Calculated properties

crystal	symmetry	case	theory	remark	result	experiment
intermetallic Au₆In	P4/mmm	-	hybrid DFT (HSE06)	-	formation energy 0.00 eV per atom	-
AlB₂N₃	P3m1	+1% uniaxial deformation along [112̄0]	hybrid DFT (HSE06)	-	theoretical band gap 4.37 eV	-
lanthanum gold zinc germanide LaAuZn₂Ge	Fmm2	-	hybrid DFT (HSE06)	-	density of states within about 0.4 eV of the Fermi level 0.318 states/eV per atom	-
rock-salt lanthanum monoselenide	-	-	DFT (PBEsol)	-	volume 27.3 Å³ per atom	volume = 27.65 Å³/atom (diffraction)
AgPF₄	P4/mmm	-	DFT (PBEsol)	-	lowest optical phonon at the zone centre (negative if imaginary) -419.8 cm⁻¹	-
intermetallic La₂AgPt₅Al₄	Cmmm	-	PET-OMat-S (machine-learned potential)	-	bulk modulus 128 GPa	-
MgTiGa2	P4/mmm	+1.6% uniaxial strain along [001]	hybrid DFT (HSE06)	without LO-TO splitting	highest zone-center phonon 328 cm⁻¹	-
In₅As₃SO₂	Pmm2	-	MACE-MPA-0+D3(BJ) (machine-learned potential)	-	formation energy -0.53 eV per atom	-